Simulation summary

Crystal & Symmetry & Case & Theory & Remark & Volume [Å³/atom] & experimental value \\
\hline
NaAgCdS₂ & No. 156 & - & GGA-PBEsol & - & 21 & - \\
ZrTaSiGe3 & Pmm2 & 2 + 2 superlattice & HISS & - & 16 & - \\
HfZrGe₂ & No. 26 & superlattice, 2/2 stacking & HSE & - & 18 & - \\
RbCuC₂ & No. 131 & - & r²SCAN & - & 25 & volume 25.13 Å³/atom (diffraction) \\
Ta4WRu & P4/mmm & - & r²SCAN & - & 17 & - \\
HfSb₂ & No. 129 & - & r²SCAN & - & 24 & HfSb2 (Pnnm): volume 24.00 Å³/atom (diffraction) \\
B2 MgY & Pm-3m & - & WC & - & 26 & volume 27.20 Å³/atom (diffraction) \\
Pt₂Ni & No. 139 & - & r²SCAN & - & 14 & - \\
Ge4N4SO & Cm & - & SevenNet-l3i5 (machine-learned potential) & - & 15 & - \\
TiZrSSe₃ & No. 6 & - & rev-vdW-DF2 & - & 23 & - \\
Ti₆SnPb & No. 210 & superlattice, 2/2 stacking & r2SCAN+rVV10 & - & 18 & - \\
Yb₂PdPtSb₂ & No. 31 & superlattice, 2/2 stacking & r²SCAN & - & 24 & - \\
Ta2Zn3Pt3 & Pmc21 & 2 + 2 superlattice & HSE & - & 16 & - \\
TiGeO₄ & No. 141 & - & HSE & - & 10 & - \\
ScTaN₂ & No. 160 & - & PET-MAD-S 1.6 (machine-learned potential) & - & 11 & - \\
TiIrRh & No. 10 & superlattice, 1/1 stacking & MACE-MPA-0 (machine-learned potential) & - & 15 & - \\
TiPtSi₂ & No. 63 & - & r2SCAN+SOC & - & 15 & - \\
PtGeO & No. 29 & - & GGA-PBEsol & - & 14 & - \\
cubic inverse perovskite Ca₃SiO & - & - & HSE & - & 21 & Ca3SiO (Pnma): volume 20.98 Å³/atom (diffraction) \\
2H-GaAs & - & - & GFN1-xTB (tight binding) & - & 24 & GaAs (F-43m): volume 22.59 Å³/atom (diffraction) \\
HfTiCSi & No. 6 & - & GGA-PBEsol & - & 14 & - \\
rock-salt YN & - & - & PET-OMat-S (machine-learned potential) & - & 15 & volume 14.50 Å³/atom (diffraction) \\
MnMoCo₂Ni₄ & No. 123 & superlattice, 1/1 stacking & SCAN+rVV10 & doubtful & 11 & - \\
Hf₂Nb₂C₂SeS & No. 156 & superlattice, 2/2 stacking & PET-OMAD-S (machine-learned potential) & - & 14 & - \\
1T-SnSeS & - & superlattice, 1/1 stacking & LDA & - & 23 & - \\
WBC & No. 10 & superlattice, 1/1 stacking & PET-OMAD-S (machine-learned potential) & - & 9 & - \\
CoNiInBi & No. 31 & - & GGA-PBEsol & - & 18 & - \\
HfNbSeSTe₂ & No. 156 & superlattice, 1/1 stacking & rVV10 & - & 26 & - \\
HfSc₂Cu & No. 123 & - & PET-OMat-S (machine-learned potential) & - & 20 & - \\
Hf2HgN & P63/mmc & - & OFR2 & - & 16 & - \\
ScAlTe₂ & No. 187 & superlattice, 2/2 stacking & mBEEF & - & 26 & - \\
TaTi & No. 47 & superlattice, 1/1 stacking & EAM (force field) & - & 18 & - \\